DFT results

Compound & Space group & Case & Functional & Remark & Result & expt. \\
\hline
PbGeCl₂I₂ & R3̄m & - & LAK & doubtful: it includes the strain energy of another functional's geometry & ΔHf -0.9 eV atom⁻¹ & - \\
lithium metatantalate & Pnma & - & DFT-r2SCAN & - & atomic volume 10 Å^3/atom & LiTaO3 (R3c): volume 10.56 Å³/atom (diffraction) \\
D023-ZrGa₃ & - & - & DFT (LDA) & doubtful: it includes the strain energy of another functional's geometry & ΔHf -0.6 eV atom⁻¹ & - \\
YGaAl2N4 & C2/m & +1% uniaxial strain along [100], other dimensions held & DFT (LDA) & - & electron effective mass 0.43 mₑ & - \\